Computed values

FeNb3S6 (space group #182)
functional: r2SCAN
mean atomic volume: 17.9 Å3/atom
measured: volume 17.53 Å³/atom (diffraction)

MgZnSe2 (space group P3m1)
functional: r²SCAN+rVV10 and r²SCAN
mean longitudinal optical phonon energy: 35 meV

CaZnGe (space group #187), mobile holes (h⁺)
functional: HSE06 + SOC
S at carrier concentration 1e+18 cm⁻³ and T = 300 K: -13 uV/K
S at carrier concentration 1e+19 cm⁻³ and T = 300 K: -13 uV/K
S at carrier concentration 1e+20 cm⁻³ and T = 300 K: -12 uV/K
S at carrier concentration 1e+21 cm⁻³ and T = 300 K: 14 uV/K

AgPSe2 (space group #19)
functional: r²SCAN+rVV10 and r²SCAN
maximum squared thickness-shear coupling factor: 0.3 %
maximum effective transverse piezoelectric stress constant of a clamped thin film: 0.04 C/m²
energy-harvesting figure of merit FOM_max: 0.03 GPa

thallium thiocyanate (TlSCN) (space group #57)
functional: r2SCAN
wavenumber ν̃ of the most intense IR line: 2054 1/cm
highest infrared intensity among the vibrational modes: 960 km/mol
sum of infrared (IR) band intensities: 2162 km/mol
frequency of the highest polar LO mode: 2081 1/cm

InSbSe (space group #6)
functional: r²SCAN and r²SCAN+rVV10
remark: signs depend on the cell's orientation
Pockels tensor component r33 (electronic part): 0.37 pm/V
Pockels tensor component r11 (electronic part): 2.16 pm/V
Pockels tensor component r62 (electronic part): -1.34 pm/V
Pockels tensor component r53 (electronic part): -0.70 pm/V
Pockels tensor component r21 (electronic part): -1.02 pm/V
Pockels tensor component r13 (electronic part): 0.46 pm/V

Ba2MgB2S6 (space group C2/m), electrons
functional: r²SCAN + SOC
S at carrier concentration 1e+18 cm⁻³ and T = 600 K: -614 uV/K
S at carrier concentration 1e+19 cm⁻³ and T = 600 K: -416 uV/K
S at carrier concentration 1e+20 cm⁻³ and T = 600 K: -223 uV/K
S at carrier concentration 1e+21 cm⁻³ and T = 600 K: -63 uV/K

BaSr2Te3 (space group #164)
functional: r²SCAN+rVV10
E_form: -2.06 eV atom⁻¹

K2CuAs (space group #63), mobile electrons
functional: HSE06 + SOC
S at carrier concentration 1e+18 cm⁻³ and T = 600 K: -516 uV/K
S at carrier concentration 1e+19 cm⁻³ and T = 600 K: -322 uV/K
S at carrier concentration 1e+20 cm⁻³ and T = 600 K: -153 uV/K
S at carrier concentration 1e+21 cm⁻³ and T = 600 K: -54 uV/K

y-yttrium pyrosilicate, temperature: 300 K
functional: r2SCAN
median mean free path of heat carriers: 54 nm
thermal-conductivity-weighted median phonon group velocity: 3.6 km s⁻¹
median lifetime of heat-carrying phonons: 12 ps

Ca3MgS4 (space group #123)
functional: r2SCAN
mean longitudinal optical phonon energy: 29 meV

AgMg2GaTe4 (space group #121), Mg 2p3/2 core-level photoemission
functional: HSE06
core-level binding energy referenced to the VBM: 49.62 eV

calcite-type ScBO3 (space group R-3c)
functional: r2SCAN
CBM shift per unit temperature at room temperature excluding lattice expansion: -0.20 meV/K
ZPR_c at fixed lattice constants: -270 meV
CBM renormalization at room temperature without thermal expansion: -294 meV

TiS5 (space group #63), mobile electrons
functional: r²SCAN + SOC
remark: The undoped crystal's own electrons and holes change the coefficient by 10 μV/K or more up to 10¹⁹ per cm³ at 300 K, up to 10²⁰ at 600 K and up to 10²⁰ at 900 K, and the second set's often at heavier doping and lower temperature too. Those values hang on the gap, and on giving electrons and holes the same relaxation time. r2SCAN usually makes a gap too narrow. HSE06 gives these bands a gap of 0.06 eV
S at carrier concentration 1e+18 cm⁻³ and T = 900 K: -10 uV/K
S at carrier concentration 1e+19 cm⁻³ and T = 900 K: -24 uV/K
S at carrier concentration 1e+20 cm⁻³ and T = 900 K: -101 uV/K
S at carrier concentration 1e+21 cm⁻³ and T = 900 K: -67 uV/K

CrPSe2S2 (space group #12)
functional: r²SCAN+rVV10
chromium phonon band centre: 230 1/cm
phosphorus phonon band centre: 383 1/cm
selenium phonon band centre: 157 1/cm
sulfur phonon band centre: 249 1/cm

cubic magnesium nitride
functional: r2SCAN
Fröhlich coupling constant α for electrons: 0.621
electron polaron binding energy E_p: 50 meV
electron-polaron mass m_pol: 0.24 m0
mean longitudinal optical phonon energy: 80 meV